DFT results

We ran r²SCAN on AgBiCu2Te4 in I-42m and found that its magnetic moment per atom is 0.0 μB/atom.

When ordered K₀.₂Na₀.₈Cl in #194 is calculated with HSE, the calculated bandgap is 6.5 eV.

When BeCN₂ in #160 is calculated with r²SCAN, the formation energy from the elements is -0.4 eV/atom.

When AgNO₃·H₂O in #5 is calculated with r²SCAN+rVV10, the DOS effective mass md* for holes is 11.76 m_e, the energy separation between the highest and second-highest valence bands at the VBM k-point is 0.05 eV, the minimum splitting between the top two valence bands near the VBM is 0.01 eV and the average in-plane hole effective mass is 3.12 m_e.

When AlY in #63 is calculated with r²SCAN, the width of the photon-energy interval showing hyperbolic behaviour is 0.00 eV, the C* is 12, the CIE 1976 lightness (L*) is 75, the a* value is 1, the b* is 12 and the plasma energy (minimum over polarisation directions) is 2.92 eV.

We ran r²SCAN+rVV10 on ordered GeTe₀.₅Se₀.₅ in #186 and found that its formation energy from the elements is -0.1 eV/atom.

We ran r²SCAN on NiZnNa₂O₄ in #13 and found that its mean atomic volume is 10 Å3/atom.

We ran r²SCAN+rVV10 on KPF₆ in #148 and found that its lowest optical phonon frequency at Γ is 74 cm-1 and its highest Γ-point phonon frequency including LO–TO splitting is 914 cm-1.

When ZrSe2Cl2 in C2/m is calculated with r²SCAN+rVV10, averaged at 300 K, the avg. mh* is 1.31 m_e.

When dolomite-type BaTiB₂O₆ is calculated with GGA-PBEsol, the density ρ is 4.23 g/cm³.

When AlAg₂LaS₄ in #121 is calculated with r²SCAN, the magnetic moment per atom is 0.0 μB/atom.

When TiBe in Pm-3m is calculated with r²SCAN, the formation energy from the elements is -0.2 eV/atom.

When Bi₅O₄S₂Cl₃ in #107 is calculated with HSE, the calculated bandgap is 1.3 eV.

We ran r²SCAN+rVV10 on HgCs₂Te₂ in #72 and found that its magnetic moment per atom is 0.0 μB/atom.

When ordered Mg₀.₅Zn₀.₅O in #141 is calculated with r²SCAN, the energy separation between the highest and second-highest valence bands at the VBM k-point is 0.02 eV.

When B1 NbC is calculated with GGA-PBEsol, the mean atomic volume is 11 Å3/atom. In experiments on NbC (Fm-3m), the volume is 11.16 Å³/atom (diffraction).

We ran PBE, from the optical spectrum on CaMoPt in F-43m (wavelength: 633, thickness: 10) and found that its free-carrier plasma energy is 3.06 eV.

When HgK₄C₁₆ in #164 (wavelength: 633, thickness: 10) is calculated with GGA-PBEsol, the reflectance difference between polarizations at 633 nm is 43 points and the a* minus b* in the CIE L*a*b* colour space is -35.

We ran r²SCAN+rVV10 on LiSbS₂ in #12 and found that its mean atomic volume is 22 Å3/atom.

When IrRh₆Mg in #225 is calculated with r²SCAN, the width of the photon-energy interval showing hyperbolic behaviour is 0.00 eV, the C* is 5, the CIE 1976 lightness (L*) is 92, the a* value is -1, the b* is 5 and the plasma energy (minimum over polarisation directions) is 7.48 eV.

We ran rev-vdW-DF2 on HgO in #186 and found that its density ρ is 10.11 g/cm³ and its D(EF) is 0.063 per eV per atom. When HgO (montroydite, Pnma) is measured, the density is 11.21 g/cm³ (298 K, X-ray density).

When AlTi₂N MAX phase is calculated with r²SCAN, the average interband ε2 from 800 to 2500 nm is 25.3, the volume-normalized absorption cross-section of a small spherical particle in water, averaged over λ = 700–1350 nm is 6.0 μm² per μm³ and the volume-normalized absorption cross-section of a small spherical particle in water, averaged over λ = 400–700 nm is 13.2 μm² per μm³.

When NaAsH₂ in #5 is calculated with r²SCAN+rVV10, the magnetic moment per atom is 0.0 μB/atom.

When InNbTi₂ in #225 is calculated with GGA-PBEsol, the logarithmic average phonon frequency ω_log is 17.9 meV, the clean-limit London penetration depth is 55 nm, the ξ0 (clean limit) is 1109 nm and the λep⟨(ħω)²⟩ is 179 meV².

When NaBiCl4 in P-1 is calculated with r²SCAN, of the electrons alone, at long wavelengths, the optical index n is 1.905 and the optical anisotropy Δn is 0.176.

When SnPSeS2 in Pc is calculated with r²SCAN+rVV10, the formation energy from the elements is -0.4 eV/atom.

We ran PBEsol, Reuss's bound at 300 K on BaSi₈ in #166 and found that its BR (300 K, PBEsol) is 73.9 GPa.

When Li₅Na₃Si₂O₈ in #9 is calculated with r²SCAN, of the electrons alone, at long wavelengths, the optical index n is 1.570 and the optical anisotropy Δn is 0.006.

We ran r²SCAN on TaHfC₂ in #123 and found that its magnetic moment per atom is 0.0 μB/atom.

When DyHS in #187 is calculated with GGA-PBEsol, the energy to promote an f electron to empty band states (Hubbard-I limit) is 5.3 eV.

We ran HSE on Ni₂KS₃ in #166 and found that its calculated lowest direct bandgap is 1.40 eV.

When Pd5HgSb in P4/mmm is calculated with r²SCAN, the density ρ is 11.64 g/cm³, the decomposition energy ΔEd (compound minus competing phases) is 9 meV per atom, the cohesive energy Ec is 3.68 eV/atom and the D(EF) is 0.32 per eV per atom.